Calculated properties

tetragonal In<sub>12</sub>AgMg<sub>3</sub> (#123), neutral indium vacancy (V<sub>In</sub>) (site 3 of 5), supercell size: 32 atoms by r2SCAN → electronic density of states near the Fermi level (within about 0.4 eV) 0.410 states/eV per atom
monoclinic GeSi<sub>3</sub>C<sub>3</sub>Sn (#6) by HSE06 → electronic density of states near the Fermi level (within about 0.4 eV) 0.036 states/eV per atom
tetragonal ordered Sr<sub>0.75</sub>Ca<sub>0.25</sub>S(110) (#123), film thickness 11.8 Å by HSE06 → calculated E<sub>gap</sub> 3.5 eV
monoclinic ordered CsK<sub>0.5</sub>Rb<sub>0.5</sub>Te<sub>3</sub> (#8) by LDA → CBM effective mass 0.55 mₑ
GaB4As5 (Imm2) by r2SCAN-L (remark: doubtful) → CBM effective mass 0.31 mₑ
monoclinic indium sulphide (In<sub>2</sub>S<sub>3</sub>) (#8) by HSE06 → calculated largest gap near E<sub>F</sub> 1.845 eV, calculated energy gap between occupied and unoccupied states 1.845 eV [measured: In2S3 (beta, tetragonal, I41/amd): band gap = 2.0 eV (single crystal, optical absorption)]
Mg2YAg (Cmcm), Sc substituting for Y, 1 in 8 by r2SCAN → a-axis lattice constant 4.192 Å, b 10.63 Å, c-axis lattice parameter 8.301 Å, average bond length at the dopant site (13 nearest neighbors) 3.307 Å, ΔV/V (per-atom volumes) -0.840 %
cubic AuPdYMg(110) (#216), film thickness 4.8 Å by HSE06 → electron work function 3.1 eV
monoclinic SnZrHf<sub>2</sub>S<sub>8</sub> (#12), ultrathin sheet, 1-layer by HSE06+D3(BJ) → CBM effective mass 0.37 mₑ
delafossite copper(I) gallium oxide, aluminum substituting for gallium (Al<sub>Ga</sub>), x_Al = 25% by PBE0 → calculated largest gap near E<sub>F</sub> 3.420 eV, calculated energy gap between occupied and unoccupied states 3.420 eV [measured: undoped CuGaO2 (R-3m): band gap = 2.55 eV (powder, optical absorption)]
rhombohedral Ga<sub>6</sub>PdPtBa<sub>2</sub> (#166), cadmium substituting for gallium (Cd<sub>Ga</sub>), sublattice concentration 1/18 by HSE06 → energy of substitution 0.4 eV
hexagonal CoFe<sub>5</sub>Mn<sub>2</sub> (#187) by PBEsol → E<sub>f</sub> 0.0 eV/atom
rhombohedral ordered MgZr<sub>0.5</sub>Ti<sub>0.5</sub>O<sub>3</sub> (#146) by SG4 (remark: doubtful) → harmonic average of the effective mass of holes over crystal directions 2.892 mₑ
orthorhombic FeCdCs<sub>4</sub>F<sub>8</sub> (#65) by PBEsol → polycrystalline longitudinal sound velocity 3.194 km/s, speed of sound (shear waves, polycrystal) 1.628 km/s, Debye temperature from elastic constants 200.5 K
trigonal AlGeO<sub>3</sub> (#162) by MS-PBEl → CBM effective mass 0.41 mₑ
cubic Rh<sub>6</sub>Sc<sub>2</sub>B(111) (#225), film thickness 4.6 Å by MACE-MPA-0 (machine-learned potential) → γ<sub>surf</sub> 1.9 J/m^2
CaScHf2N4 (Imma), (110) surface, 6.9 Å film by PET-MAD-S 1.6 (machine-learned potential) → γ<sub>surf</sub> 1.3 J/m^2
triclinic Ga<sub>2</sub>ZnSSe<sub>3</sub> (#1), neutral selenium vacancy (V<sub>Se</sub>) (site 1 of 3), supercell size: 35 atoms by PBE0-1/3 → calculated largest gap near E<sub>F</sub> 3.822 eV, calculated energy gap between occupied and unoccupied states 3.822 eV
tetragonal NiCr<sub>4</sub>V<sub>5</sub>(110) (#123), film thickness 4.1 Å by PET-OMAD-S (machine-learned potential) → γ<sub>surf</sub> 2.7 J/m^2
tetragonal AlNb<sub>4</sub>B(101) (#124), film thickness 5.8 Å by HSE12 → electron work function 3.7 eV
monoclinic Sr<sub>6</sub>TeS<sub>4</sub>Se (#12) by r2SCAN (remark: doubtful) → CBM effective mass 0.41 mₑ
trigonal CaSrGe (#157) by WC → calculated energy gap between occupied and unoccupied states 0.120 eV
CaAu2In (P63/mmc), (10-10) surface, 4.1 Å film by r2SCAN+SOC (remark: doubtful: it includes the strain energy of another functional's geometry) → γ<sub>surf</sub> 1.0 J/m^2
monoclinic Cr<sub>2</sub>W<sub>8</sub>NbTi<sub>3</sub>Ta<sub>2</sub> (#6) by PBEsol → mean atomic volume 15 Å3/atom
Rh3Bi2S2 (I213), Br substituting for S, 1 in 8 by r2SCAN+SOC → electronic density of states near the Fermi level (within about 0.4 eV) 0.535 states/eV per atom
monoclinic MnBa<sub>2</sub>B<sub>2</sub>O<sub>6</sub>(010) (#12), film thickness 8.0 Å by r2SCAN (remark: not the ground state) → magnetic moment per atom 0.5 μ_B/atom
tetragonal Bi<sub>5</sub>GaBa<sub>2</sub> (#107), indium substituting for gallium (In<sub>Ga</sub>), sublattice concentration 1/4 by HSE06 (remark: doubtful) → electronic density of states near the Fermi level (within about 0.4 eV) 0.371 states/eV per atom
WCr2 (Fd-3m), Ni substituting for Cr, 1 in 16 by PBEsol+DMFT → long-time d-shell moment in the paramagnet (maximum over sites) 0.263 μ_B, maximum instantaneous local moment of a d shell 1.946 μ_B
orthorhombic WZrMn<sub>2</sub>O<sub>8</sub> (#65) by PBEsol (remark: not the ground state) → Debye temperature from elastic constants 506.8 K
rhombohedral Zr<sub>3</sub>N<sub>2</sub> (#167), neutral boron in an interstitial position (B<sub>i</sub>), supercell size: 30 atoms by r2SCAN → electronic density of states near the Fermi level (within about 0.4 eV) 0.405 states/eV per atom
Rb4KH5 (R-3m) by HISS (remark: doubtful) → CBM effective mass 0.49 mₑ
hexagonal SnZr<sub>3</sub>Te<sub>8</sub> (#186), neutral interstitial tin (Sn<sub>i</sub>), 24-site supercell, all Δμ = 0 relative to the elemental phases by SevenNet-l3i5 (machine-learned potential) → energy of formation -1.0 eV